Q: What does TM give for Ni₃In (Pm-3m, cubic) (without spin polarization)?
A: The calculated band gap is 0.0 eV.
When Ni3In (P63/mmc) is measured, the band gap is 0 eV (a metal, no gap).

Task: estimate the revM06 result for Hg₂STe (R3m, rhombohedral).
Answer: calculated band gap 0.7 eV

Q: What does r²SCAN give for Sc₃TiPd₄ (I4/mmm, tetragonal) (+2% biaxial strain in (001), no Poisson relaxation)?
A: The calculated band gap is 0.0 eV.

Q: What does SOGGA11 give for CdCr₂VO₆ (R3, rhombohedral) (R3 chemical order, 12% hetero-pairs)?
A: The calculated band gap is 0.0 eV.

Q: What does HSE06 give for Cu₂SnP₂ (I-42d, tetragonal)?
A: The calculated band gap is 0.0 eV.

Task: estimate the HSE06 result for Sn₆Ge₅Si (P3m1, trigonal) (biaxial ε∥ = -1.6%, (0001) plane).
Answer: calculated band gap 0.0 eV

Task: estimate the HSE06 result for Ba₄Ti₃Se₁₀ (I4/mmm, tetragonal).
Answer: calculated band gap 0.0 eV

Task: estimate the HSE06+D3(BJ) result for Sn5SSe5Te4 (P3m1) (+2% biaxial strain in the (0001) plane).
Answer: calculated band gap 0.0 eV

Q: What does PBEsol give for Hf4ZrSnN8 (Amm2) (remark: doubtful: the gap is so narrow that the bands may be crossed or inverted)?
A: The calculated band gap is 0.1 eV.

Q: What does MS-PBEl give for CdHg₃S₂Te₂ (R3m, rhombohedral) (uniaxially strained by -1% along [1-100])?
A: The calculated band gap is 0.0 eV.

Q: What does HSE06+D3 give for C₁₈H₁₀Cl₂O₂S₂ (P-1, triclinic) (uniaxially strained by -1.5% along [100])?
A: The calculated band gap is 2.0 eV.
Experiment gives unstrained C18H10Cl2O2S2 (P-1) an optical gap of 2.08 eV (295 K, optical spectroscopy).

Task: estimate the mBEEF result for cesium sodium scandium chloride double perovskite (biaxial ε∥ = +2%, (001) plane).
Answer: calculated band gap 4.5 eV

Q: What does HSE06 give for Zr₄WGe₃ (I4/mcm, tetragonal)?
A: The calculated band gap is 0.0 eV.

Task: estimate the HSE06+D3 result for Bi2Se2ICl (P3m1).
Answer: calculated band gap 1.4 eV

Q: What does HSE06 give for GeW₄Se₁₀ (P-3m1, trigonal) (lattice fixed to that of HfW₄Se₁₀)?
A: The calculated band gap is 0.0 eV.

Task: estimate the HSE06 result for BaSr3Cd4Bi4S2 (Amm2).
Answer: calculated band gap 0.0 eV

Q: What does HSE06 give for Pb₂ZnO₂Cl₂ (C2/m, monoclinic) (+3% biaxial strain in (001), no Poisson relaxation)?
A: The calculated band gap is 3.5 eV.

Task: estimate the PBEsol result for Ca₃AlN₃ (Cmcm, orthorhombic) (lattice fixed to that of Ca₃MnN₃).
Answer: calculated band gap 0.3 eV

Task: estimate the LDA (VWN) result for tetragonal TlInSe2 (I4/mcm).
Answer: calculated band gap 0.5 eV
In the lab, it shows a band gap of 1.21 eV (single crystal, indirect).

Q: What does LDA (VWN) give for PtNi₂ (P-3m1, trigonal) (lattice fixed to that of CoNi₂)?
A: The calculated band gap is 0.0 eV.

Task: estimate the HSEsol result for In₃Se (I4/mmm, tetragonal).
Answer: calculated band gap 0.0 eV

Task: estimate the r2SCANh result for MnGeI₄ (C2/m, monoclinic).
Answer: calculated band gap 3.0 eV

Q: What does PBEsol give for Sc₅In₄Ge (P4/mmm, tetragonal) (biaxial ε∥ = -1.5%, (110) plane)?
A: The calculated band gap is 0.0 eV.

Q: What does B3LYP give for Mg₃Sn₃Se₂Te₄ (C2/m, monoclinic)?
A: The calculated band gap is 0.8 eV.